formula & space group & case & functional & remark & result & lab value \\
\hline
YCrRh$_6$ & P4/mmm & - & N12 & - & theoretical band gap E$_g$ 0.0 eV & - \\
BaCa$_3$Ge$_4$O$_{12}$ & Pm & -3.6% biaxial strain in the (100) plane, other dimensions held & HSE06 & - & theoretical band gap E$_g$ 3.9 eV & - \\
CrCo$_3$ & I4/mmm & - & MVS & doubtful & magnetic moment per atom 0.4 μ_B/atom & - \\
Fe6GaGe & P-6m2 & -2% biaxial strain in the (0001) plane & PBEsol & - & mean atomic volume 11 A^3/atom & - \\
VSeSN$_3$Cl$_2$ & P-1 & - & r2SCAN+rVV10 & - & mean atomic volume 18 A^3/atom & - \\
CaCuO2 & P21/m & at 4 GPa & r²SCAN & - & longest Cu bond length in the first coordination shell 1.863 Å; volumetric change -4.456 % & - \\
KPtAu$_3$C$_6$N$_6$ & P312 & - & LDA & doubtful: it includes the strain energy of another functional's geometry & ΔE$_f$ 0.4 eV per atom & - \\
HfRuRhIn & P4/nmm & - & LAK & doubtful: it includes the strain energy of another functional's geometry & ΔE vs. F-43m order -10.58 meV atom⁻¹ & - \\
SnTe & P63/mmc & - & MS-B86bl & - & theoretical band gap E$_g$ 0.0 eV & SnTe (Fm-3m): band gap = 0.3 eV (0 K) \\
ReCo$_3$ & P6$_3$/mmc & on the lattice of ReIr3 & HSE06 & doubtful: the cell isn't fully relaxed & theoretical band gap E$_g$ 0.0 eV & - \\
Cr$_3$Co & Pm-3n & - & MS-PBEl & - & theoretical band gap E$_g$ 0.0 eV & - \\
RhPtNiGa & F-43m & - & PBEsol & - & orbital magnetic moment of the most magnetic element 0.044 Bohr magnetons & - \\
Pt$_2$Ag & Cmmm & - & RPA@r2SCAN & - & ΔE vs. I4/mmm order 9.091 meV atom⁻¹ & - \\
HfCo$_2$Sn & P4$_2$/mmc & spins alternating (100) planes & r²SCAN & - & electronic density of states near the Fermi level (within about 0.4 eV) 0.486 states/eV per atom; maximum site-projected spin moment 1.226 Bohr magnetons & - \\
Ag$_6$SeO$_6$ & R-3 & -2% biaxial strain in the (11-20) plane & PBEsol & - & electronic density of states near the Fermi level (within about 0.4 eV) 0.223 states/eV per atom; energy difference ΔE with respect to the unstrained lattice 2.996 meV atom⁻¹; direction-averaged in-plane stress σ$_{ip}$ (positive for tension) -1.713 GPa & - \\
SrAl$_2$ZrO$_6$ & R32 & - & r²SCAN & - & unit-cell parameter a 5.262 Å; c-axis lattice parameter 12.78 Å; ρ$_{calc}$ 5.343 g cm⁻³; average nearest-neighbour interatomic distance 1.958 Å & - \\
Hg$_5$ZnS$_4$TeSe & Pm & - & PET-MAD-S 1.6 (machine-learned potential) & - & mean atomic volume 27 A^3/atom & - \\
FeIr$_3$ & Pm-3m & on the lattice of UIr3 & PET-OMat-S (machine-learned potential) & - & isotropic aggregate V$_P$ 3.107 km/s; v$_t$ (polycrystal) 2.329 km/s; Debye temperature derived from elastic moduli 292.2 K & - \\
Ge$_2$H$_6$O$_2$S & Cmcm & - & r2SCAN+D3(BJ) & - & electron effective mass m* 0.78 m_0 & - \\
Zr$_3$Ir$_2$RhGa$_3$ & P-62m & - & PET-MAD-S 1.6 (machine-learned potential) & doubtful: it relaxed to a cell whose proportions differ from the given one's by over 8% & mean atomic volume 17 A^3/atom & - \\
BaFePtP$_2$ & F222 & -4.5% uniaxial strain along [110] & HSE12 & - & magnetic moment per atom 0.0 μ_B/atom & - \\
plutonium hexaboride & P4/mmm & - & PBEsol & - & mean atomic volume 10 A^3/atom & PuB6 (Pm-3m): volume = 10.14 Å³/atom (diffraction) \\
BeAs$_2$ & C2/c & at 16 GPa & r²SCAN & doubtful & electron effective mass m* 0.36 m_0 & - \\
C12H4Br4O2 & P21/c & at 6 GPa & r2SCAN0 & - & theoretical smallest direct gap 2.133 eV & - \\